rhombohedral W3CrO12 (R-3) by PET-OMAD-S (machine-learned potential) => bulk modulus K 35 GPa
orthorhombic HfZrMo2N4 (Pmm2) by SevenNet-0 (machine-learned potential) => bulk modulus K 301 GPa
ScN (P63mc), on the lattice of InN by r2SCAN => bulk modulus K 106 GPa; vs observed: ScN (Fm-3m): bulk modulus = 221 GPa (powder, synchrotron XRD in a diamond anvil cell to 53.9 GPa)
trigonal WMo3N4 (P-3m1) by PBE => bulk modulus K 359 GPa
cubic Al3Ni (Pm-3m) by PBE => bulk modulus K 112 GPa
tetragonal K2BrI (P4/mmm) by BLYP => bulk modulus K 12 GPa
GaAlAs2 (P3m1) by LDA => bulk modulus K 74 GPa
orthorhombic SiC (Imm2) by PBE => bulk modulus K 197 GPa; vs observed: SiC (β (cubic), F-43m): bulk modulus = 224 GPa
orthorhombic GaAl3Sb4 (Amm2) by PET-OMat-S (machine-learned potential) => bulk modulus K 49 GPa
tetragonal ScAlP2 (P4/mmm) by SevenNet-l3i5 (machine-learned potential) => bulk modulus K 97 GPa
tetragonal Pb4HgSe5 (I4/mmm) by GFN1-xTB (tight binding) => bulk modulus K 88 GPa
cubic InTiO3 (Pm-3m) by r2SCAN => bulk modulus K 195 GPa
orthorhombic PbSiGe2 (Pmm2) by MACE-MPA-0 (machine-learned potential) => bulk modulus K 49 GPa
Sn2SSe (R-3m) by PET-OMat-S (machine-learned potential) => bulk modulus K 51 GPa
rhombohedral Cd2PI (R3m) by PBE+D3(BJ) => bulk modulus K 30 GPa
rhombohedral PtCo3SnS2 (R-3m) by PET-OMat-S (machine-learned potential) => bulk modulus K 100 GPa
wurtzite AlN by SevenNet-0+D3(BJ) (machine-learned potential) => bulk modulus K 199 GPa; vs observed: bulk modulus = 207.9 GPa (hexagonal)
trigonal TaVC (P-3m1) by MACE-MPA-0 (machine-learned potential) => bulk modulus K 270 GPa
trigonal Hg2Zn2S3Se (P3m1) by revPBE+D3(BJ) => bulk modulus K 61 GPa
trigonal ScLuO3 (P3m1) by PBEsol => bulk modulus K 171 GPa
tetragonal ScInN2 (P4/mmm) by r2SCAN => bulk modulus K 198 GPa
WPt2Si3 (Pmc21) by PET-OMat-S (machine-learned potential) => bulk modulus K 190 GPa
orthorhombic TaInB4 (Pmmm) by PBE => bulk modulus K 197 GPa
beta-CuGaO2 by PBEsol => bulk modulus K 99 GPa; vs observed: CuGaO2 (delafossite, R-3m): bulk modulus = 202 GPa (powder)
Li2TaSbO6 (R-3) by PBE => bulk modulus K 147 GPa
SnGe2 (P3m1) by PBEsol => bulk modulus K 56 GPa
In2AlAs3 (P3m1), on the lattice of In2GaAs3 by PBE => bulk modulus K 51 GPa
AuCu3-type ScPd3 by r2SCAN => bulk modulus K 161 GPa
SiZrN2 (P4/mmm) by PBEsol => bulk modulus K 205 GPa
tetragonal K2AgFeH6 (P4/mmm) by PET-OMat-S (machine-learned potential) => bulk modulus K 33 GPa
tetragonal Fe8Co7Pt (P4/mmm) by EAM (force field) => bulk modulus K 198 GPa
trigonal SnSi4C5 (P3m1) by GFN1-xTB (tight binding) => bulk modulus K 199 GPa